crystal, space group, case, theory, remark, result, observed
VOBr (vanadium(III) oxide bromide), -, atomically thin sheet, DFT (PBEsol), -, DOS within ~0.2 eV of EF 0.793 states/eV per atom; spin polarisation near the Fermi level 99.57 %; maximum spin magnetic moment on a single atom 1.476 Bohr magnetons, -
C3Si, P-4m2, -, PET-OMAD-S (machine-learned potential), -, elastic constant C44 284.1 GPa; Voigt-Reuss-Hill Poisson ratio ν_VRH 0.152; Vickers hardness HV from an empirical formula 37.03 GPa; longitudinal sound speed in the polycrystalline material 13.35 km/s; aggregate shear-wave velocity VS 8.546 km/s; θD from elastic constants 1402 K, -
CuCo2MnGe2, P-3m1, -, DFT (PBEsol), -, magnetic moment 0.60 μ_B/atom, -
BaPd2PAs, P4/mmm, -, DFT (PBE), -, mean atomic volume 22.1 Å3/atom, -
Hf2WTiO8, Pm, -0.8% biaxial strain in the (001) plane, PET-OMat-S (machine-learned potential), -, E_strained − E_unstrained 1.440 meV atom⁻¹; ⟨σ∥⟩ (tension positive) -2.343 GPa, -
MnAu2, I4/mmm, pressure: 15 GPa, DFT (PBE), -, min. optical phonon freq. at Γ (imag. as negative) 129.8 cm-1, -
elemental silicon-XII, -, "(0001) biaxial strain, ε = -1%", DFT (r2SCAN), -, mean atomic volume 18.0 Å3/atom, "unstrained Si (Fd-3m): volume 20.02 Å³/atom (300 K, diffraction)"
cubic vanadium(III) nitride, -, -, GFN1-xTB (tight binding), without LO-TO splitting, ω_max(Γ) 351 cm-1, -